r²SCAN gives InBSF4 [F-43m] (remark: doubtful) a mean density of states in a window of roughly ±0.2 eV centred on EF of 0.071 states/eV per atom.
GW (G0W0 from PBE) predicts that rock-salt NaF [Fm-3m, cubic] has a computed lowest direct band-gap energy E_dir of 10.42 eV. Measurements on it find a band gap of 11.5 eV.
GGA-PBEsol predicts that orthorhombic Fe5Mn3 [Cmm2, orthorhombic] (pressurized to 6 GPa) has a lattice parameter a of 2.743 angstrom, a cell length b of 3.883 angstrom, a c lattice constant of 15.70 angstrom, a density of 8.815 g/cm^3, a mean nearest-neighbor separation of 2.371 angstrom and a shortest Fe–X distance (X in the first shell) of 2.377 angstrom.
GGA-PBE predicts that orthorhombic WZrSi2 [Pmmm, orthorhombic] has a formation energy from the elements of -0.1 eV atom⁻¹.
HSE06 gives orthorhombic AlIn5As4P2 [Pmm2, orthorhombic] a computed lowest direct band-gap energy E_dir of 0.988 eV.
GGA-PBE predicts that Mn3GaN [Pm-3m] has a mean density of states in a window of roughly ±0.2 eV centred on EF of 0.723 states/eV per atom, a spin polarisation in the vicinity of the Fermi level of -31.45 % and a largest single-site spin moment (m_max) of 0.944 Bohr magnetons. In experiments on it, the ordered moment is 2.34 μB (cubic, for Mn, 4.2 K).
PET-OMat-S (machine-learned potential) gives cubic InNaCs2F6 [Fm-3m, cubic] an isotropic aggregate VP of 3.462 km s⁻¹, an isotropic aggregate VS of 1.916 km s⁻¹ and a θD from the mean sound velocity of 239.8 K.
r²SCAN gives cubic AuIr [Pm-3m, cubic] a density of 20.24 g/cm^3, a mean nearest-neighbor separation of 2.747 angstrom, a lattice parameter a of 3.172 angstrom and an average nearest-neighbor distance at the 8-coordinate Au site of 2.747 angstrom.
GGA-PBEsol gives NaMgF3 [Cmcm] a formation energy from the elements of -3.2 eV atom⁻¹. Experimentally, NaMgF3 (Pnma) has a formation enthalpy of -3.527 eV/atom (powder, 298 K, precipitation calorimetry).
GGA-PBEsol predicts that trigonal RuSn2Ba3O9 [P-3m1, trigonal] has a magnetic moment per atom of 0.1 μB per atom.
PET-MAD-S 1.6+D3(BJ) (machine-learned potential) predicts that W3MoS2Se6 [Pm] (-1.5% uniaxial strain along [010]) has a volume of 20 Å^3/atom.
GGA-PBE gives tetragonal FeZr2B2 [P4/mbm, tetragonal] (under +1.2% shear between [001] and [100]) a mean nearest-neighbor separation of 2.218 angstrom, a shortest Zr–X distance (X in the first shell) of 2.487 angstrom and a distance from Zr to its farthest first-shell neighbor of 2.517 angstrom.